LiNiO$_{4}$Sb in P4$_{1}$22 was studied in r²SCAN+U, where its calculated band gap equals 2.8 eV. The (11$\bar{2}$1) face of LaPtSn in P$\bar{6}$2m was studied in r²SCAN, where its ΔE$_{ads}$ of undissociated H$_{2}$O at the r²SCAN level equals -0.89 eV. ordered Mg$_{0.2}$Hg$_{0.4}$Cd$_{0.4}$Te in I$\bar{4}$m2 was studied in G0W0@r²SCAN (with r²SCAN's spin-orbit coupling added), where its calculated direct QP gap (G₀W₀+SOC) equals 0.94 eV and its calculated E$_{g}$,dir − E$_{g}$ (G0W0+SOC) equals 0.00 eV. ordered Ge$_{0.0625}$Si$_{0.9375}$S$_{2}$ in I$\bar{4}$ was studied in B3LYP, where its calculated band gap equals 4.3 eV. Interstitial He in Zr2V2C3 in C2/m was studied in r²SCAN, where its E$_{b}$ of one added He atom equals -2.42 eV, its relaxation volume of one He interstitial equals 4.3 Å3 and its change in total magnetic moment of the cell on adding one He atom equals 0.00 μ_B. In experiments on Li (bcc, Im-3m), the density is 0.53 g/cm³ (298 K) and the cohesive energy is 38 kcal/mol. bcc lithium metal (non-spin-polarized) was studied in r²SCAN+rVV10, where its mass density equals 0.55 g/cm^3, its cohesive energy equals 1.62 eV atom⁻¹ and its density of states at the Fermi level equals 0.433 per eV per atom. Within HSE06, stannite Cu2HgGeTe4 in I-42m is found to have a calculated minimum vertical gap between the valence and conduction bands of 0.37 eV and a calculated band-gap energy (incl. SOC) of 0.12 eV. Within r²SCAN, Fe$_{5}$Ga$_{7}$Nd in Imm2 is found to have a shear modulus of elasticity of 65 GPa and an E-modulus of 164 GPa. Within r²SCAN, CaPt$_{3}$Si$_{2}$ in C2/m is found to have a calculated band gap of 0.0 eV. Measurements on O7P2W (Pa-3) find a volume of 12.56 Å³/atom (diffraction). Within r²SCAN+U, O$_{7}$P$_{2}$W in Pa$\bar{3}$ is found to have a cell volume per atom of 14 Å^3/atom. Within r²SCAN, the (110) face of SrNb$_{2}$O$_{6}$ (strontium metaniobate) in Pnma is found to have a surface energy σ of 1.0 J/m^2. La$_{3}$Nb$_{8}$O$_{24}$ in Pmm2 was studied in r²SCAN, where its cell volume per atom equals 14 Å^3/atom. Within r²SCAN, the (110) face of Co$_{2}$GeTi in Fm$\bar{3}$m is found to have a ΔE$_{ads}$ of undissociated NH$_{3}$ at the r²SCAN level of -1.20 eV. Within HSE06, O$_{7}$SbY$_{3}$ in Cmcm is found to have a calculated minimum vertical gap between the valence and conduction bands of 5.13 eV. Within HSE06, AgCuGeS$_{4}$Zn in I$\bar{4}$ is found to have a magnetization M of 0.0 Bohr magnetons per atom. Within r²SCAN, the (210) face of HfMoNb$_{2}$ in Fm$\bar{3}$m is found to have a work function Φ of 3.9 eV.